DFT results

| compound | symmetry | case | expt. | method | remark | result |
|---|---|---|---|---|---|---|
| Ba$_2$O$_6$SnTi | Pmm2 | +2.4% biaxial strain in the (100) plane, other dimensions held | - | DFT-PBE | - | mean in-plane stress (negative in compression) 5.983 GPa |
| BaHfO$_2$ | R3m | - | - | DFT-PBE | - | mean magnitude of the group velocity on the Fermi surface 1.928 10⁵ m/s |
| ordered AgCl$_{0.5}$I$_{0.5}$ | R$\bar{3}$m | - | - | RPBE | - | enthalpy of formation -0.3 eV/atom |
| B2 W$_{0.5}$Mo$_{0.5}$ | Pm$\bar{3}$m | - | - | MACE-MPA-0 (machine-learned potential) | - | average volume per atom 16 Å³ per atom |
| wurtzite Si$_{0.5}$Ge$_{0.5}$ | P6$_3$mc | - | - | DFT (LDA) | - | average volume per atom 21 Å³ per atom |
| AgLiSe | P4/mmm | on the lattice of InLiSe | - | DFT-r2SCAN | - | density of states within about 0.2 eV of the Fermi energy 0.308 states/eV per atom; mean magnitude of the group velocity on the Fermi surface 4.900 10⁵ m/s |
| NiFe | R-3m | - | NiFe (P4/mmm): volume = 11.49 Å³/atom (diffraction) | EAM (force field) | - | average volume per atom 11 Å³ per atom |
| O$_6$SnSr$_2$Ti | Pmm2 | - | - | DFT-PBEsol | - | longest Sn–neighbour distance in the first coordination sphere 2.052 angstrom |
| Ag$_2$Y | I4/mmm | - | - | PET-OMAD-S (machine-learned potential) | without LO-TO splitting | ω$_{max}$(Γ) 177 cm^-1 |
| ordered Hf$_{0.5}$Zr$_{0.5}$Pt$_2$ | F$\bar{4}$3m | - | - | DFT-PBEsol | - | computed band-gap energy 0.0 eV |
| C$_2$MoV | P4/mmm | - | - | MACE-MPA-0 (machine-learned potential) | - | lowest zone-center optical phonon frequency (negative if imaginary) 77.66 cm^-1 |
| BaHf$_2$O$_6$Sr | P4/mmm | - | - | HSE06@PBE | - | computed band-gap energy 5.4 eV |
| AlCd$_2$In$_3$O$_8$ | R$\bar{3}$m | - | - | DFT (LDA) | doubtful | direction-averaged hole mass m$_h$ (harmonic mean) 1.855 m₀ |
| GeN$_4$Si$_2$ | Pm | +2.4% biaxial strain in the (001) plane | - | DFT-PBEsol | - | average volume per atom 11 Å³ per atom |
| Sn3Si5 | Pm | - | - | GFN1-xTB (tight binding) | without LO-TO splitting | ω$_{max}$(Γ) 493 cm^-1 |
| KLaZr2O6 | I-42m | - | - | PBEsol+D3(BJ) | - | lowest zone-center optical phonon frequency (negative if imaginary) -97.09 cm^-1 |